Computed values

* Zr4SnSe10, neutral Se vacancy defect (Vac_Se) (site 1 of 5) in a sheet, calculated in a cell of 30 atoms: DFT-r2SCAN theoretical widest DOS gap near the Fermi level EF 0.718 eV, theoretical E_gap (HOMO-LUMO) 0.047 eV
* Y2ScAlO6 (P21/c): HISS theoretical widest DOS gap near the Fermi level EF 7.267 eV, theoretical E_gap (HOMO-LUMO) 7.267 eV
* alpha-quartz SiO2, Pb at the Si position (Pb_Si), 1-in-9 replacement: B3PW91 theoretical widest DOS gap near the Fermi level EF 4.692 eV, theoretical E_gap (HOMO-LUMO) 4.692 eV; vs lab value: undoped SiO2 (quartz, P3121): band gap 9.0 eV (approximate)
* B6N5P (Pmm2), neutral B vacancy (site 2 of 4), 48-atom cell: DFT-HSE06 theoretical widest DOS gap near the Fermi level EF 0.749 eV, theoretical E_gap (HOMO-LUMO) 0.000 eV
* MgCd2SnO4 (Amm2): PBEsol+D3(BJ) (remark: doubtful: a label or description may not fit the structure that was computed) theoretical widest DOS gap near the Fermi level EF 0.574 eV
* InGa2AlAs4 (I-4), neutral Ga-on-Al antisite (Ga_Al), calculated in a cell of 32 atoms: DSH theoretical widest DOS gap near the Fermi level EF 1.535 eV, theoretical E_gap (HOMO-LUMO) 1.535 eV
* Ga6PAs5 (C2): DFT-PBEsol theoretical widest DOS gap near the Fermi level EF 0.638 eV, theoretical E_gap (HOMO-LUMO) 0.638 eV
* zircon-type LaVO4, Sb at the vanadium position (Sb_V), 1-in-6 replacement: DFT-HSE06 theoretical widest DOS gap near the Fermi level EF 4.725 eV, theoretical E_gap (HOMO-LUMO) 4.725 eV; vs lab value: undoped LaVO4 (monoclinic monazite, P21/c): band gap 3.5 eV (powder)
* CsKIn2I4 (P2/m), neutral In vacancy defect (Vac_In) (site 2 of 2), calculated in a cell of 32 atoms: DFT-PBEsol theoretical widest DOS gap near the Fermi level EF 1.961 eV, theoretical E_gap (HOMO-LUMO) 0.000 eV
* Sr2ZnPBi (P-1), Ge at the Bi position (Ge_Bi), 1-in-6 replacement: DFT-HSE06 theoretical widest DOS gap near the Fermi level EF 0.618 eV, theoretical E_gap (HOMO-LUMO) 0.000 eV
* In8Se7S (P3m1), neutral S-on-Se antisite (S_Se) (site 7 of 7), calculated in a cell of 48 atoms: HSE06+D3(BJ) theoretical widest DOS gap near the Fermi level EF 1.185 eV, theoretical E_gap (HOMO-LUMO) 1.185 eV
* La3ScO6 (Amm2), neutral La vacancy (site 2 of 2), 30-atom cell: mTASK theoretical widest DOS gap near the Fermi level EF 4.021 eV, theoretical E_gap (HOMO-LUMO) 0.000 eV